Q: What does AM05 give for Pb3STeSe (space group C2/m) (-1.2% biaxial strain in the (100) plane)?
A: The directionally averaged hole effective mass (harmonic mean) is 0.123 mₑ.

Task: estimate the PBEsol+SOC result for PuSb (space group Fm-3m) (+1.5% biaxial strain in the (001) plane).
Answer: magnetic moment per atom 2.3 μ_B/atom
Measurements on unstrained PuSb (Fm-3m) find a saturation moment per atom of 0.335 μB (magnetization along the easy [100] axis).